Simulation summary

PBE gives Mo2Al3 in I4/mmm, tetragonal a volumetric mass density of 5.846 g/cc, an average nearest-neighbor distance of 2.655 Å, a lattice parameter along the a axis of 3.343 Å, a unit-cell edge length c of 13.87 Å and a Mo-site bond length averaged over the 14 nearest neighbours of 2.907 Å.
PBE+D3(BJ) predicts that PbSnSb2 in R3m, rhombohedral has a volume per atom of 40 A^3/atom.
rSCAN gives ZrMo3Fe3Sn6 in Cmm2, orthorhombic a calculated bandgap of 0.0 eV.
PBE+SOC gives TaTi3Si4 in Pmmm, orthorhombic a mean density of states in a window of roughly ±0.2 eV centred on EF of 0.591 states/eV per atom.
PBEsol predicts that Ni5Cu3Al4 in P3m1, trigonal (at p = 5 GPa) has a mean density of states in a window of roughly ±0.4 eV centred on EF of 0.474 states/eV per atom.
rev-vdW-DF2 predicts that Ge2BiSbTe5 in R3m (-0.8% biaxial strain in the (0001) plane) has an εzz (z normal to the (0001) plane) of 0.645 %.
r2SCAN predicts that CoNiSi in F-43m, cubic has a total magnetic moment per atom of 0.7 μ_B/atom.
PBEsol gives OsFeSb3As in Pm, monoclinic ([010] axis strained uniaxially by +3%) a lattice parameter along the a axis of 5.684 Å, a cell parameter along the b axis of 3.213 Å, a unit-cell edge length c of 6.422 Å, a volumetric mass density of 9.719 g/cc, an average nearest-neighbor distance of 2.479 Å and a smallest first-neighbour distance of arsenic of 2.377 Å.
Experiment gives AuSn4 (Ccce) a = 6.516 Å (298 K, Bond X-ray diffractometry, on the paper's own axes). Experiment gives unstrained AuSn4 (η, PtSn4 type, Aea2) a density of 9.2 g/cm³. PBE gives η-AuSn4 in Ccce (-1.2% biaxial strain in the (100) plane) a lattice parameter along the a axis of 6.771 Å, a cell parameter along the b axis of 11.84 Å, a unit-cell edge length c of 6.486 Å, a volumetric mass density of 8.581 g/cc, an average nearest-neighbor distance of 2.895 Å and a smallest first-neighbour distance of tin of 2.895 Å.
Experimentally, CaNiSi2O6 (C2/c) has a volume of 10.88 Å³/atom (diffraction). rigid-ion Morse (force field) gives CaNiSi2O6 clinopyroxene a volume per atom of 11 A^3/atom.
PBE predicts that Li2CdPb in Fm-3m, cubic has a softest optical mode frequency at q = 0 (negative if unstable) of 71.21 1/cm.
PBEsol gives rhombohedral perovskite potassium niobium oxide (at p = 2 GPa) a volumetric strain of -1.396 %.